Computed values

(10-1) CuCdZnTe3 surface [Cm] by r²SCAN+rVV10 => surface energy 0.50 J/m2
LiBaGa2AlN4 [P42/m] by r²SCAN+rVV10 => formation energy -0.93 eV/atom
Mg9Sb2Te6 [P-42m], (110) surface by r²SCAN+rVV10 => surface energy 0.46 J/m2
CaBe8N6 [R-3] by r²SCAN => shear modulus 73 GPa, Young's modulus 188 GPa
Na3Bi2O6 [P2/c] by r²SCAN => calculated band gap 0.48 eV
(0001) AlW3N6 surface [P6_3/mcm] by r²SCAN => work function 7.04 eV
TlBi2 [P6/mmm] by r²SCAN+rVV10 => shear modulus 12 GPa, Young's modulus 33 GPa
Rh4Pd3 [R-3m] by GGA-PBEsol => shear modulus 108 GPa, Young's modulus 284 GPa
La2GaAlO6 [R-3], calcium-for-lanthanum substitution by r²SCAN, against HSE06's band edges => dopant acceptor level above the valence-band top 0.72 eV, defect's deepest level, from the nearer band edge 0.72 eV
Cd5ZnO6 [C2/m] by HSE => calculated least direct gap 1.08 eV, calculated band gap with spin-orbit coupling 1.01 eV, density 8.02 g/cm³, energy above competing phases 48 meV/atom; vs expt.: Cd5ZnO6 (alloy, Fm-3m): optical gap = 2.88 eV (film, optical absorption)
LuBeAlO4 [Pnma] by DD-RSH-CAM with spin-orbit coupling => calculated excess of the least direct gap over the band gap by DD-RSH-CAM 0.00 eV
Ba3Pd2 [P6_3/mmc] by GGA-PBEsol => net magnetic moment 0.00 μB/atom
(111) LiSb3O8 surface [P2_1/c] by r²SCAN => ionization energy 7.56 eV
Ba3HfTi2N6 [C2/m] by r²SCAN => formation energy -1.53 eV/atom
La3Pd3Bi4 [I-43d] by r²SCAN+rVV10 => shear modulus 23 GPa, Young's modulus 61 GPa
Ag8Cd3MnSn4Te12S4 [Pm] by r²SCAN+rVV10 => bulk modulus 47 GPa
beta-In2S3, copper interstitial by r²SCAN+rVV10 (remark: may include the filling of a band) => binding energy of one added Cu atom -0.11 eV
(11-1) Na3Cd2SbO6 surface [C2/m] by r²SCAN => surface energy 0.95 J/m2
Mn2TaN3 [Cmc2_1] by r²SCAN => shear modulus 45 GPa, Young's modulus 122 GPa
Sc4Se3SCl4 [Cmm2] by r²SCAN+D4 => density 3.34 g/cm³, energy above competing phases 13 meV/atom
Mn8Fe6Si4Bi5 [Cmmm] by a learned potential, on slabs that it relaxed and DFT didn't => mean surface energy of the equilibrium shape, from slabs that a learned potential relaxed and DFT didn't 0.92 J/m², share of the equilibrium shape on its main form of face, from slabs that a learned potential relaxed and DFT didn't 32 %, flatness of the equilibrium shape, from slabs that a learned potential relaxed and DFT didn't 1.07, elongation of the equilibrium shape, from slabs that a learned potential relaxed and DFT didn't 1.38, sphericity of the equilibrium shape, from slabs that a learned potential relaxed and DFT didn't 0.90
Ge10Si7 [R-3m] by HSE => formation energy 0.05 eV/atom
LiCdAl3As4 [P-43m] by r²SCAN+rVV10 => net magnetic moment 0.00 μB/atom
GaVO4 [C2/m] by r²SCAN => density 4.49 g/cm³, cohesive energy 5.45 eV/atom
CoTe3 [P2_1/c] by r²SCAN => calculated band gap 0.00 eV
(0001) Zr5N6F2 surface [R-3m] by r²SCAN+rVV10 => ionization energy 5.90 eV
(NH4)8(ClO4)(IO4)7 [C2] by HSE06+D3 => volume 11.0 Å³/atom
(101) InSe surface [Pnnm] by r²SCAN => surface energy 0.37 J/m2
Hg2Cd3TeS4 [I-4m2] by HSE => calculated least direct gap 0.67 eV, calculated band gap with spin-orbit coupling 0.49 eV
(100) Mo5Ge3 surface [I4/mcm] by r²SCAN => surface energy 1.74 J/m2
NaRuO3 [R-3] by r²SCAN => bulk modulus 89 GPa
(110) PdAgAu surface [Imm2] by RPBE => adsorption energy of OH by RPBE 1.15 eV